LaBN₂ (space group P1̄) by DD-r²SCANH with spin-orbit coupling => calculated band gap 3.57 eV
Sc₆Al₂O(1 1 1) (space group Fm3̄m) by r2SCAN meta-GGA => surface energy 1.23 J/m²
Mg₃NF₃ (space group Pm3̄m) by GW (G0W0 from r²SCAN) => calculated band gap 7.05 eV
Li₄Zn₃In (space group P4̄m2) by r2SCAN meta-GGA => energy of formation -0.27 eV per atom
K₂ZrSe₃ (space group Cmc2₁) by phonons at Γ and the response to a field (r²SCAN) => static permittivity, as AMSET was given it 9.5, polar phonon's effective energy 21 meV
Ti₂Ni (space group Fd3̄m) by r2SCAN meta-GGA => shear modulus 51 GPa, Young's modulus 137 GPa
LuTa3O9 (space group P21/m) by r²SCAN+rVV10 => shear modulus 94 GPa, Young's modulus 235 GPa
Nd₂O₂(O₂) (space group C2/m) by PBEsol, with HSE06's band energies => acoustic phonons' share of the electrons' resistance, to the nearest 5% 5 %, momentum relaxation time of electrons 13 fs, electron mobility from full matrix elements, along the best axis 35 cm²/(V s), size of the Seebeck coefficient with 10¹⁸ electrons per cm³, by that model 480 μV/K, electrons' density-of-states mass on HSE06's bands 1.45 mₑ, weighted electron mobility, the mobility times the density-of-states mass to the power 3/2 48 cm²/(V s)
AcAsO (space group P222₁) by r2SCAN meta-GGA => density 7.15 g/cm³, energy above competing phases 49 meV/atom, cohesive energy 5.55 eV/atom
Ag2GaAlTe4 (space group I-4) by r²SCAN+rVV10 => density 5.66 g/cm³, energy above competing phases 1 meV/atom, cohesive energy 3.24 eV/atom
Bi6IrO12 (space group R-3) by Boltzmann equation in r²SCAN => share of the lattice thermal conductivity that is tunnelling between modes at 300 K by the Boltzmann equation in r2SCAN 22.00 %, mean width of the phonons, as a share of their frequency, at 300 K by the Boltzmann equation in r2SCAN 4.10 %
CaPb₂UO₆(1 0 1̄) (space group P2₁/c) by r2SCAN meta-GGA => surface energy 0.60 J/m²
AlGeSe (space group R-3m) by r²SCAN+rVV10 with the gap of HSE06, with independent particles => film's extinction coefficient k at 633 nm 0.06, film's refractive index n at 633 nm 3.12
EuB₂S₄ (space group P2₁/c), temperature: 300 by HSE06 hybrid DFT (remark: without scattering by spins) => lattice thermal conductivity in its best direction at 300 K by the Boltzmann equation in HSE06 2.70 W/(m K), mean lattice thermal conductivity with one isotope of each element at 300 K by the Boltzmann equation in HSE06 2.00 W/(m K), lattice thermal conductivity along a at 300 K by the Boltzmann equation in HSE06 1.50 W/(m K), lattice thermal conductivity along b at 300 K by the Boltzmann equation in HSE06 1.98 W/(m K), lattice thermal conductivity along c at 300 K by the Boltzmann equation in HSE06 2.68 W/(m K)
CaGe₂ (space group P6₃mc) by r2SCAN meta-GGA => spin polarisation of the current, negative for the minority spin 0.00 %, lowest plasma frequency of any direction 1.42 eV, highest plasma frequency of any direction 1.53 eV, resistivity times mean free path 112.1 10⁻¹⁶ Ω m², resistivity times mean free path, along the best axis 102.1 10⁻¹⁶ Ω m², resistivity times mean free path, along the worst axis 139.4 10⁻¹⁶ Ω m²
β-Y₂Si₂O₇ by PBE0 => volume 13.0 Å³ per atom [lab value: volume = 12.91 Å³/atom (100 K, diffraction)]